DFT results

Cs2TiClBr5 in I4mm / HSE06 hybrid DFT / mean atomic volume: 35.9 Å^3/atom
alpha-MoB, under an applied pressure of 2 GPa / DFT-LDA / mean atomic volume: 9.9 Å^3/atom; vs measured: MoB (I41/amd) at ambient pressure: volume = 10.23 Å³/atom (diffraction)
cubic perovskite TaSrO3 in Pm-3m, no. 221, (110) biaxial strain, ε = +4.5% / r2SCAN meta-GGA / mean atomic volume: 13.7 Å^3/atom
Bi2O2Se in I4/mmm / MACE-MPA-0 (machine-learned potential) / mean atomic volume: 19.1 Å^3/atom; vs measured: volume = 18.49 Å³/atom (diffraction)